Simulation summary

Compound, Space group, Case, measured, Method, Remark, Atomic volume [Å³ per atom]
CsSnI2Br perovskite, P4/mmm, -1% uniaxial strain along [100], -, PET-OMat-S (machine-learned potential), -, 46.6
LuNi₂Ge₂, I4/mmm, -, -, r²SCAN, -, 15.4
Ca₂RuNbO₆, P4/mmm, at 1.5 GPa, -, SevenNet-0 (machine-learned potential), -, 12.6
CsCl-type ScAg, -, -, volume = 19.86 Å³/atom (diffraction), GGA-PBE, -, 20.3
NaBiTi2O6, R3, at 4 GPa, -, MACE-MPA-0 (machine-learned potential), -, 11.7
kagome LuMn₆Sn₆, P6/mmm, -, -, MACE-MPA-0 (machine-learned potential), -, 18.2
Cd4HgSe5, I-4m2, -, -, PET-MAD-S 1.6 (machine-learned potential), -, 29.0
antiperovskite Co₃InN, -, spins ferromagnetic, -, GGA-PBEsol, -, 10.9
Sc₂In₂Al₃N₇, R3m, -, -, GGA-PBEsol, -, 10.4
Ir₃Co₃Al₂, P-6m2, -, -, SevenNet-l3i5 (machine-learned potential), -, 13.0
AgCuIn₄, I422, -3% biaxial strain in the (110) plane, -, GGA-PBEsol, -, 19.8
GaB₅N₄As₂, P3m1, at 2 GPa, -, DFT-LDA, -, 10.6
AlIn₃Sb₂Bi₂, Fmm2, +2% uniaxial strain along [010], -, GGA-PBE, -, 29.7
HfZrNb2O8, Pmm2, -, -, GGA-PBEsol, -, 10.6
4H-SiC, P6₃mc, started as P63mc, SiC (R3m): volume = 10.35 Å³/atom (diffraction), PET-OMAD-S+D3(BJ) (machine-learned potential), -, 10.2
P2TeO8, Pnnm, started as Pnnm, -, MACE-MPA-0+D3(BJ) (machine-learned potential), -, 12.3
NbRu, P4/mmm, -, volume = 15.21 Å³/atom (diffraction), GGA-PBEsol, -, 15.5
Ti₂SnO₆, C222, -, -, GGA-PBE, -, 21.4
GeSn3, P2/m, -, -, PET-OMAD-S (machine-learned potential), -, 31.7
CuAu-ordered GaAlN₂, P-4m2, +2% biaxial strain in the (001) plane, -, RPBE, -, 11.7
hexagonal MoTe₂, -, -1% biaxial strain in the (0001) plane, unstrained MoTe2 (P63/mmc): volume = 24.96 Å³/atom (diffraction), rev-vdW-DF2, -, 25.0
Ge3Si3N8, Imm2, -1.5% biaxial strain in the (001) plane, -, GGA-PBEsol, -, 9.0
YScAl₂O₆, P-3m1, -2.4% biaxial strain in the (10-10) plane, -, CHGNet 0.3.0 (machine-learned potential), -, 11.1
Cr₃MnSe₄, P2/m, -, -, PET-OMat-S (machine-learned potential), not the ground state, 19.3